How well do first-principles methods describe C7H4FeN3O2S2 (P-1)?

Volume: measured: 12.81 Å³/atom (273 K, diffraction) | calculated: r2SCAN+rVV10 12.41 Å³/atom; rVV10 12.51 Å³/atom; HSE06+D3 13.24 Å³/atom; r2SCAN+D3(BJ) 12.58 Å³/atom